PW91 run on w-InN, under biaxial strain of -2.25% in the (112̄0) plane finished: volume = 15.7 Å³/atom; vs measured: unstrained InN (P63mc): volume = 15.39 Å³/atom (diffraction)
PET-OMat-S+D3(BJ) (machine-learned potential) run on tetragonal ordered Hf₀.₇₅Zr₀.₂₅O₂ (P4̄2m) finished: volume = 11.1 Å³/atom
PBE run on monoclinic Ag5 Cu2 In3 (Pm), under 6 GPa pressure finished: volume = 17.8 Å³/atom
PET-OMAD-S (machine-learned potential) run on orthorhombic Si2 Ta1 Ti1 (Cmmm), under biaxial strain of +1.6% in the (010) plane finished: volume = 15.2 Å³/atom